NiSi2 [Fm-3m] (at 8 GPa) was studied in DFT (PBEsol), where its lowest zone-centre optic mode frequency (negative when imaginary) equals 339.2 1/cm, its electron-phonon coupling parameter equals 0.271 and its electron MFP at room temperature equals 13.94 nm.

Within DFT (PBEsol), Hf2NbC2N [P3m1] is found to have an atomic volume of 12 Å³/atom.

Nb (niobium metal) (-3% uniaxial strain along [110]) was studied in r2SCAN meta-GGA (remark: doubtful), where its strain energy per atom equals 2.590 meV/atom.

CdTe (cadmium telluride) (+1.5% biaxial strain in the (001) plane, other dimensions held) was studied in DFT-LDA, where its electron band mass equals 0.05 m_0. When unstrained CdTe (F-43m) is measured, the electron mass is 0.096 m_e.